r²SCAN run on lead diiodide (PbI2), 2D sheet finished: a-axis lattice constant = 4.626 Å, separation of the outermost nuclei along the surface normal = 3.725 Å
r²SCAN run on ZrPt7Ge2 (Fmmm) finished: a-axis lattice constant = 5.696 Å, lattice constant b = 5.697 Å, lattice parameter c = 20.28 Å
r²SCAN run on B1 indium(III) nitride, Pd substitutional on In (Pd_In), doped with 12.5% palladium finished: a-axis lattice constant = 4.628 Å, avg. dopant–NN distance (6 neighbors) = 2.278 Å, lattice volume change on a per-atom basis = -1.731 %
r²SCAN run on MgGeP2 (I-42d), As substituting for Ge, 1 in 8 finished: a-axis lattice constant = 5.772 Å, lattice parameter c = 10.66 Å, avg. dopant–NN distance (4 neighbors) = 2.415 Å, lattice volume change on a per-atom basis = 0.690 %
HSE06 run on Bi2Al4O9 (Pbam), Sb substituting for Bi, 1 in 4 finished: a-axis lattice constant = 7.753 Å, lattice constant b = 8.068 Å, lattice parameter c = 5.694 Å, avg. dopant–NN distance (4 neighbors) = 2.100 Å, lattice volume change on a per-atom basis = -0.531 %
r²SCAN run on triclinic ordered Cd0.6Zn0.4Se0.6Te0.4 (#1), As substitutional on Se (As_Se) (next to 4 Cd), sublattice concentration 1/9 finished: a-axis lattice constant = 4.297 Å, lattice constant b = 6.105 Å, lattice parameter c = 11.49 Å, avg. dopant–NN distance (4 neighbors) = 2.571 Å, lattice volume change on a per-atom basis = -0.232 %
r²SCAN run on triclinic RbAg3Br6 (#1), Cl substitutional on Br (Cl_Br) (site 2 of 6), doped with 5.56% chlorine finished: a-axis lattice constant = 7.282 Å, lattice constant b = 7.283 Å, lattice parameter c = 7.345 Å, avg. dopant–NN distance (2 neighbors) = 2.589 Å, lattice volume change on a per-atom basis = -0.425 %
r²SCAN run on tetragonal LiAg3I4 (#121) finished: a-axis lattice constant = 6.535 Å, lattice parameter c = 13.05 Å
r²SCAN run on tetragonal Mg5Pd4Sn (#123) finished: a-axis lattice constant = 3.126 Å, lattice parameter c = 17.70 Å
r²SCAN run on monoclinic CsCo3O6 (#12) finished: a-axis lattice constant = 4.836 Å, lattice constant b = 8.374 Å, lattice parameter c = 7.219 Å
HSE06 run on monoclinic CaZrSi2O7 (#5), Ga substitutional on Si (Ga_Si), sublattice concentration 1/6 finished: a-axis lattice constant = 6.889 Å, lattice constant b = 8.785 Å, lattice parameter c = 4.727 Å, avg. dopant–NN distance (4 neighbors) = 1.831 Å, lattice volume change on a per-atom basis = 2.500 %
HSE06 run on ScInO3 (R3) finished: a-axis lattice constant = 5.444 Å, lattice parameter c = 15.06 Å
r²SCAN run on cubic Ba2As (#225) finished: a-axis lattice constant = 7.849 Å, density = 4.803 g/cm^3, mean nearest-neighbour (NN) spacing = 3.399 Å, shortest interatomic contact = 3.399 Å
r²SCAN run on In5GaAs3Sb3 (P3m1) finished: a-axis lattice constant = 4.431 Å, lattice parameter c = 21.78 Å
r²SCAN run on rock salt zirconium mononitride, Ag substitutional on Zr (Ag_Zr), sublattice concentration 1/27 finished: a-axis lattice constant = 4.592 Å, avg. dopant–NN distance (6 neighbors) = 2.425 Å, lattice volume change on a per-atom basis = 0.428 %
r²SCAN run on hexagonal HfNi6Si4 (#187) finished: a-axis lattice constant = 6.523 Å, lattice parameter c = 3.567 Å
HSE06 run on tetragonal scheelite bismuth orthovanadate, As substitutional on Bi (As_Bi), sublattice concentration 1/4 finished: a-axis lattice constant = 5.159 Å, lattice parameter c = 11.82 Å, avg. dopant–NN distance (8 neighbors) = 2.554 Å, lattice volume change on a per-atom basis = 3.509 %
GGA-PBEsol run on hexagonal niobium diboride finished: a-axis lattice constant = 3.094 Å, lattice parameter c = 3.290 Å [observed: a = 3.111, c = 3.267 Å (AlB2-type hexagonal, ceramic, X-ray diffraction)]
r²SCAN run on tetragonal Hf4Pd (#139), Zr substitutional on Hf (Zr_Hf) (13-fold site), sublattice concentration 1/20 finished: a-axis lattice constant = 3.205 Å, lattice parameter c = 20.04 Å, avg. dopant–NN distance (13 neighbors) = 3.110 Å, lattice volume change on a per-atom basis = 0.190 %
r²SCAN run on Mg2CuGa8 (Cmmm), Sn substituting for Ga (site 2 of 3), 1 in 24 finished: a-axis lattice constant = 5.914 Å, lattice constant b = 6.077 Å, lattice parameter c = 10.81 Å, avg. dopant–NN distance (12 neighbors) = 3.038 Å, lattice volume change on a per-atom basis = 2.011 %
r²SCAN run on orthorhombic Nb5Ge2Sb (#69), Cd substitutional on Sb (Cd_Sb), sublattice concentration 1/4 finished: a-axis lattice constant = 9.632 Å, lattice constant b = 9.633 Å, lattice parameter c = 12.13 Å, avg. dopant–NN distance (10 neighbors) = 2.883 Å, lattice volume change on a per-atom basis = -0.121 %
GGA-PBEsol run on monoclinic U2SbAsSe2 (#11) finished: a-axis lattice constant = 8.020 Å, lattice constant b = 3.991 Å, lattice parameter c = 8.321 Å, density = 10.36 g/cm^3, mean nearest-neighbour (NN) spacing = 2.846 Å, lattice angle β of the conventional cell = 90.43 °
GGA-PBEsol run on rhombohedral YPt3Ga3 (#148) finished: a-axis lattice constant = 6.788 Å, lattice parameter c = 18.09 Å
GGA-PBEsol run on ScAuAl (P-62c), Zn substituting for Au (next to 6 Al and 3 Sc), 1 in 12 (remark: doubtful: the k-mesh, or the interpolation on it, may be too coarse) finished: a-axis lattice constant = 7.109 Å, lattice parameter c = 7.408 Å, avg. dopant–NN distance (9 neighbors) = 2.674 Å, lattice volume change on a per-atom basis = -0.542 %
r²SCAN run on orthorhombic Cr3CN (#63), P substitutional on N (P_N), sublattice concentration 1/6 finished: a-axis lattice constant = 2.805 Å, lattice constant b = 9.370 Å, lattice parameter c = 6.886 Å, avg. dopant–NN distance (6 neighbors) = 2.172 Å, lattice volume change on a per-atom basis = 4.217 %
GGA-PBEsol run on rhombohedral MnNi3 (#166) finished: a-axis lattice constant = 4.953 Å, lattice parameter c = 18.21 Å, density = 8.924 g/cm^3, mean nearest-neighbour (NN) spacing = 2.452 Å, shortest interatomic contact = 2.435 Å
r²SCAN run on Ta2Mo3CrC6 (P3m1), B substituting for C (site 1 of 6), 1 in 24 finished: a-axis lattice constant = 2.933 Å, lattice parameter c = 16.81 Å, avg. dopant–NN distance (6 neighbors) = 2.244 Å, lattice volume change on a per-atom basis = 0.422 %
r²SCAN run on AgCuAl6 (Fm-3m) finished: a-axis lattice constant = 7.936 Å
r²SCAN+D3(BJ) run on AuSb2F12 (P-1) finished: a-axis lattice constant = 5.048 Å, lattice constant b = 5.316 Å, lattice parameter c = 8.521 Å, density = 5.258 g/cm^3, mean nearest-neighbour (NN) spacing = 1.916 Å, mean separation ⟨d⟩ between antimony and its 6 closest neighbors = 1.909 Å [observed: a = 5.3, b = 5.438, c = 8.768 Å (on the paper's own axes)]
r²SCAN run on CsLuTe2 (R-3m) finished: a-axis lattice constant = 4.463 Å, lattice parameter c = 26.68 Å
HSE06 run on monoclinic CsCuBi2S4 (#11) finished: a-axis lattice constant = 4.085 Å, lattice constant b = 14.44 Å, lattice parameter c = 7.376 Å
r²SCAN run on monoclinic Ta3MoAs4P4 (#8), W substitutional on Ta (W_Ta) (next to 5 As, 3 P and 3 Ta), sublattice concentration 1/9 finished: a-axis lattice constant = 9.035 Å, lattice constant b = 3.360 Å, lattice parameter c = 13.28 Å, avg. dopant–NN distance (11 neighbors) = 2.784 Å, lattice volume change on a per-atom basis = -0.544 %